Calculated properties

Calculations on α-quartz GeO2 (space group P3121) with r2SCANh yield a lattice constant a of 4.990 Å and a lattice parameter c of 5.660 Å. When GeO2 (P3121) is measured, a = 4.987, c = 5.652 Å (α-quartz type, 299 K).

Calculations on SnNb2O6 (space group C2/c, #15) with BLYP yield a lattice constant a of 17.577 Å, a b-axis lattice constant of 4.975 Å, a lattice parameter c of 5.768 Å and a unit-cell angle β of 92.55 °. Experiment gives SnNb2O6 (C2/c) a = 17.12 Å (film, 20 nm, X-ray diffraction, on the paper's own axes).

Calculations on BaSnS2 (space group P21/c, #14) with DFT-PBEsol yield a lattice constant a of 6.043 Å, a b-axis lattice constant of 12.056 Å, a lattice parameter c of 6.206 Å and a unit-cell angle β of 96.80 °. When it is measured, a = 6.092, b = 12.162, c = 6.246 Å (monoclinic, P21/c setting, powder XRD, on the paper's own axes).

With DFT-r2SCAN, we obtain for CrF2 (space group P21/c, #14) a lattice constant a of 3.580 Å, a b-axis lattice constant of 4.663 Å, a lattice parameter c of 5.508 Å and a unit-cell angle β of 121.76 °. When it is measured, a = 3.505 Å (diffraction cell quoted from ICSD 31827, on the paper's own axes).

Calculations on Ba3Sr2Ti5O15 (space group C2/m, #12) with r2SCAN0 yield a lattice constant a of 16.675 Å, a b-axis lattice constant of 5.563 Å, a lattice parameter c of 6.814 Å and a unit-cell angle β of 105.80 °.

With optB88-vdW, we obtain for ScAg2 (space group I4/mmm, #139) a lattice constant a of 3.555 Å and a lattice parameter c of 8.901 Å. Experimentally, ScAg2 (I4/mmm) has a = 3.519, c = 8.992 Å (MoSi2 type).

With DFT-PBEsol, we obtain for LiEuPSe4 (space group Ama2, #40) a lattice constant a of 9.641 Å, a b-axis lattice constant of 9.726 Å and a lattice parameter c of 7.212 Å. When it is measured, a = 10.559, b = 10.415, c = 6.492 Å (crystal structure refinement, on the paper's own axes).

Calculations on antifluorite Li2Se with SCAN yield a lattice constant a of 5.964 Å. Experimentally, it has a = 6.017 Å (295 K).

Calculations on orthorhombic BaI2 with DFT-r2SCAN yield a lattice constant a of 8.995 Å, a b-axis lattice constant of 5.377 Å and a lattice parameter c of 10.807 Å. As measured, BaI2 (Pnma) has a = 8.922, b = 5.304, c = 10.695 Å (quoted from Brackett et al., on the paper's own axes).

With DFT-PBEsol, we obtain for LuSi (space group Cmcm, #63) a lattice constant a of 4.103 Å, a b-axis lattice constant of 10.174 Å and a lattice parameter c of 3.726 Å. Measurements on it find a = 4.15, c = 3.75 Å (on the paper's own axes).

With optB86b-vdW, we obtain for NaYTe4O10 (space group P42/nbc) a lattice constant a of 8.943 Å and a lattice parameter c of 13.469 Å. Experimentally, NaYTe4O10 (P42/nbc) has a = 8.934, c = 13.485 Å (298 K, diffraction).

With r2SCANh, we obtain for NaMgF3 (space group Pnma) a lattice constant a of 5.468 Å, a b-axis lattice constant of 7.603 Å and a lattice parameter c of 5.306 Å. Measurements on it find a = 5.481, b = 7.634, c = 5.329 Å (50 K, diffraction, on the paper's own axes).

Calculations on LuPd3 (space group Pm-3m, #221) with HSEsol yield a lattice constant a of 4.016 Å. In experiments on it, a = 4.029 Å (diffraction).

Calculations on Pr2Te4O11 (space group C2/c, #15) with AM05 yield a lattice constant a of 12.661 Å, a b-axis lattice constant of 5.268 Å, a lattice parameter c of 16.528 Å and a unit-cell angle β of 104.67 °.

With BLYP, we obtain for K2CuGa3Se6 (space group C2/c, #15) a lattice constant a of 11.453 Å, a b-axis lattice constant of 11.485 Å, a lattice parameter c of 21.470 Å and a unit-cell angle β of 97.81 °.

With r2SCAN+D3, we obtain for RbTi2(PO4)3 (space group R-3c, #167) a lattice constant a of 8.306 Å and a lattice parameter c of 23.634 Å. Experimentally, it has a = 8.35, c = 23.43 Å (rhombohedral).

Calculations on Hf2Au (space group I4/mmm, #139) with optB86b-vdW yield a lattice constant a of 3.224 Å and a lattice parameter c of 11.586 Å. Experimentally, it has a = 3.231, c = 11.606 Å (X-ray powder diffraction).

With DFT-HSE06, we obtain for CsBa2SnS4Cl (space group P21/c) a lattice constant a of 10.034 Å, a b-axis lattice constant of 8.927 Å, a lattice parameter c of 12.705 Å and a unit-cell angle β of 90.99 °.

With DFT-HSE06, we obtain for Ba3Er2P4S16 (space group Pbcn, #60) a lattice constant a of 19.307 Å, a b-axis lattice constant of 10.367 Å and a lattice parameter c of 12.683 Å. As measured, it has a = 19.078, b = 10.241, c = 12.568 Å (293 K, diffraction, on the paper's own axes).

Calculations on Os2Si3 (space group Pbcn, #60) with DFT-r2SCAN yield a lattice constant a of 11.188 Å, a b-axis lattice constant of 8.963 Å and a lattice parameter c of 5.591 Å. In experiments on it, a = 11.094, b = 8.927, c = 5.551 Å (diffraction, on the paper's own axes).

Calculations on argyrodite Ag8GeS6 with optB88-vdW (remark: it relaxed far from the starting structure) yield a lattice constant a of 15.289 Å, a b-axis lattice constant of 7.518 Å and a lattice parameter c of 10.666 Å. As measured, Ag8GeS6 (Pna21) has a = 15.149, b = 7.476, c = 10.589 Å (diffraction, on the paper's own axes).

Calculations on Eu3In2P4 (space group Pnnm) with r2SCAN+D3 yield a lattice constant a of 6.547 Å, a b-axis lattice constant of 15.924 Å and a lattice parameter c of 4.265 Å. Experiment gives it a = 6.699, b = 16.097, c = 4.271 Å (90 K, diffraction, on the paper's own axes).

Calculations on LiYF4 (space group I41/a) with DFT-r2SCAN yield a lattice constant a of 5.158 Å and a lattice parameter c of 10.728 Å. In experiments on it, a = 5.167, c = 10.733 Å (scheelite).

Calculations on Hg3AsS4Br (space group P63mc, #186) with DFT-HSE06 yield a lattice constant a of 7.486 Å and a lattice parameter c of 10.030 Å. When it is measured, a = 7.43, c = 9.364 Å (hexagonal).